## RuCuAl₂ (space group P4/mmm, #123), (110) surface plane, 8.5 Å slab
DFT (LDA) results
workfunction: 5.00 eV

## RuCoAl₂ (space group P4/mmm, #123), (110) surface plane, 8.2 Å slab
DFT-PBEsol results
workfunction: 4.86 eV

## Fe2CoNi (space group P4/mmm), (110) surface, 6.8 Å film
DFT-PBE results
workfunction: 4.34 eV

## D019 Zr₃Al, (0001) surface plane, 10.0 Å slab
DFT-PBEsol results
workfunction: 4.09 eV

## SnGe (space group P63/mmc), (11-20) surface, 4.1 Å film
DFT-PBE results
workfunction: 4.56 eV

## WSeTe, Nb substituting for W in a sheet, 1 in 12
DFT-PBEsol results
remark: doubtful
workfunction: 5.42 eV

## VMoN₂ (space group P3̄m1, #164), (101̄0) surface plane, 4.8 Å slab
DFT-PBEsol results
workfunction: 4.67 eV

## IrPtSi2 (space group P21/m), (001) surface, 6.0 Å film
DFT-PBEsol results
workfunction: 4.54 eV

## TiWGe₂Si₂ (space group F222, #22), (110) surface plane, 8.2 Å slab
AM05 results
workfunction: 4.19 eV

## Au, (111) film, about 12 Å thick, with Pt for the outermost Au
DFT-PBEsol results
workfunction: 5.85 eV

## ZrNiSi₂ (space group Pmn2₁, #31), (010) surface plane, 17.2 Å slab
DFT (LDA) results
workfunction: 3.14 eV

## gamma′-TaCo₃, (111) surface plane, 8.3 Å slab
DFT (LDA) results
workfunction: 5.18 eV

## AgInSn (space group P3m1, #156), (112̄0) surface plane, 8.4 Å slab
DFT-PBEsol results
workfunction: 4.18 eV

## TaMoS₄, 2D form
DFT-PBE results
workfunction: 5.95 eV

## orthorhombic WTe₂, 2D form, 2-layer
r2SCAN+rVV10 results
workfunction: 4.55 eV
experimental value: WTe2 (Pmn21): work function 4.9 eV ((001) face, laser ARPES)

## L21 ScCu₂In, (110) surface plane, 9.1 Å slab
WC results
workfunction: 3.84 eV

## ScSe, (110)-cut slab, about 12 Å thick, with tellurium in place of the outermost selenium
DFT (LDA) results
workfunction: 3.81 eV

## ε-Ti₂N (space group P4₂/mnm, #136), (001) surface plane, 4.6 Å slab
DFT-PBEsol results
workfunction: 3.00 eV

## LiAuAsCl (space group Pmmn, #59), (010) surface plane, 14.3 Å slab
DFT-PBE results
workfunction: 4.87 eV

## Na4IrO4 (space group I4/m), (001) surface, 4.7 Å film
DFT-PBE results
workfunction: 3.06 eV

## Mn2Fe3 (space group Fmmm), (010) surface, 7.8 Å film
DFT-PBEsol results
workfunction: 4.96 eV

## Zr₂Si (space group I4/mcm, #140), (101) surface plane, 6.2 Å slab
RPBE results
workfunction: 3.12 eV

## CuTe (space group Fm3̄m, #225), (110) surface plane, 7.6 Å slab
DFT-r2SCAN results
workfunction: 4.87 eV

## Pt₂GeSi, (001)-cut slab, ~11 Å thick, indexed on the ordered crystal's axes
DFT-r2SCAN results
workfunction: 4.64 eV